HSEsol predicts that Ga$_{2}$ZnNiLa (I$\bar{4}$m2) has a calculated energy band gap of 0.00 eV.
DFT-r2SCAN predicts that TiBaP$_{2}$S$_{8}$ (P$\bar{3}$) (biaxially strained by +3% in the (0001) plane) has an E$_{strain}$ of 10.23 meV atom⁻¹ and a ⟨σ$_{∥}$⟩ (tension positive) of 2.328 GPa.
vdW-DF3-opt2 gives Y$_{3}$PTe$_{2}$ (P$\bar{3}$m1) an electronic density of states near the Fermi level (within about 0.2 eV) of 0.458 states/eV per atom.
DFT-PBEsol predicts that MnPd5P (P4/mmm) has a magnetic moment of 0.63 μ_B/atom. Experiment gives it a saturation moment per atom of 0.5714 μB (anti-CeCoIn5-type tetragonal, powder, 2 K, isothermal magnetization).